First-principles data

chalcopyrite magnesium silicon arsenide in #122 by HSE06 → calculated lowest direct bandgap 1.839 eV, optical transition energy (median) 5.078 eV; vs experiment: optical gap 1.83 eV (at an unstated temperature)
LiBa4Bi3O12 in #229, +2% [111] uniaxial strain, lateral dimensions fixed by r2SCAN → calculated lowest direct bandgap 0.899 eV